With PET-MAD-S 1.6 (machine-learned potential), we obtain for ZnN4H8Br2 [C2/m, monoclinic] ((001) biaxial strain, ε = +1%) a volume of 10.6 Å³ per atom.
With DFT-PBEsol, we obtain for Al2KRbCl8 [Cmmm, orthorhombic] a volume of 25.9 Å³ per atom.
Calculations on ZrCs2F4I2 [P4/mmm, tetragonal] with PET-MAD-S 1.6 (machine-learned potential) yield an energy of formation of -2.58 eV per atom.
Calculations on ScTi2V [Pmm2] with DFT-PBEsol (remark: doubtful: it includes the strain energy of another functional's geometry) yield an energy of formation of 0.18 eV per atom.
With PET-OMat-S (machine-learned potential), we obtain for Al2PSb [R3m, rhombohedral] (under biaxial strain of +2% in the (0001) plane, other dimensions fixed) a lowest optical phonon at the zone centre (negative if imaginary) of 73.41 cm⁻¹.
With DFT-r2SCAN, we obtain for Nb8As3P5 [Cm, monoclinic] (remark: doubtful: the average over energy may be far from the value at the Fermi level itself, and can even change the other way) a density of states within about 0.4 eV of the Fermi level of 0.243 states/eV per atom.
Calculations on InScO3 [R32, rhombohedral] ((0001) biaxial strain, ε = +1%) with DFT-r2SCAN yield a strain normal to the (0001) plane of -0.980 %.
With SevenNet-0 (machine-learned potential), we obtain for ZnPdMn2 [P4/mmm, tetragonal] a shear modulus (Hill average) of 25.77 GPa and a Young's modulus (Hill average) of 71.09 GPa.
With DFT-PBEsol, we obtain for Y2ScIn3N6 [C2] (+2.4% uniaxial strain along [001]) a volume of 13.1 Å³ per atom.
Calculations on L12 Ni3Ti with r2SCAN+rVV10 yield a bulk modulus of 218 GPa.
Calculations on Fe3YCa2O8 [P4/mmm, tetragonal] with PBE+U yield a largest spin moment on one atom of 4.170 μB.
Calculations on Cu2Sb [P4/nmm] with DFT-PBEsol yield a density of states within about 0.2 eV of the Fermi level of 0.317 states/eV per atom.
With DFT-PBEsol, we obtain for Sc7AlN8 [C2/m] a lattice constant a of 13.68 Å, a lattice constant b of 3.131 Å, a lattice constant c of 10.38 Å, a density of 4.335 g/cm³, a mean distance to the nearest neighbour of 2.191 Å and a β of the conventional cell of 128.5 °.
Calculations on rutile germania [P42/mnm, tetragonal] with DFT-PBEsol yield an elastic constant C33 of 554.6 GPa, an elastic constant C44 of 145.4 GPa, a Poisson's ratio (Hill average) of 0.266, a longitudinal speed of sound in a polycrystal of 8.296 km/s, a transverse speed of sound in a polycrystal of 4.683 km/s and an elastic Debye temperature of 732.6 K. Experiment gives GeO2 (P42/mnm) a C33 of 599.4 GPa (single crystal, ultrasonics), a C44 of 161.5 GPa (rutile structure, 298 K), a Poisson's ratio of 0.26 (tetragonal, isotropic average), a longitudinal speed of sound of 8.56 km/s (rutile, 298 K), a transverse speed of sound of 4.9 km/s (rutile, 298 K) and a Debye temperature of 870 K (tetragonal).
Calculations on CrNbN2 [P4/mmm, tetragonal] with DFT-r2SCAN yield a net moment of 0.64 μB per atom.
With rSCAN, we obtain for tungsten disilicide [Fm-3m, cubic] a density of states within about 0.2 eV of the Fermi level of 0.740 states/eV per atom.
Calculations on Ge2NPO [Cc, monoclinic] ((001) biaxial strain, ε = +2.4%) with DFT-PBEsol yield a mean electron mass of 0.27 electron masses.
With AM05, we obtain for a sheet of Cd3ZnI8 a hole mass (harmonic mean over directions) of 0.558 m_e.
With WC, we obtain for Al2FeLa3O9 [P4/mmm, tetragonal] a net moment of 0.16 μB per atom.
With DFT-r2SCAN, we obtain for Hf2SnPb3O9 [P4/mmm, tetragonal] (remark: doubtful) a hole mass (harmonic mean over directions) of 1.750 m_e.
With DFT-PBEsol, we obtain for MgGeSb2 [Pna21, orthorhombic] ((001) biaxial strain, ε = -1%) a volume of 30.8 Å³ per atom.
Calculations on L12 Ni3Ge (at p = 8 GPa) with PET-OMAD-S (machine-learned potential) yield a lowest optical phonon at the zone centre (negative if imaginary) of 185.7 cm⁻¹.
Calculations on cubic perovskite PZO (relaxed from Pmmm) with MACE-MPA-0 (machine-learned potential) yield a volume of 14.9 Å³ per atom. In the lab, PbZrO3 (Pbam) shows a volume of 14.25 Å³/atom (300 K, diffraction).
Calculations on NaCl-type mercuric selenide with MS2 (remark: doubtful: it includes the strain energy of another functional's geometry) yield an energy relative to the P3121 structure of 2.50 meV/atom.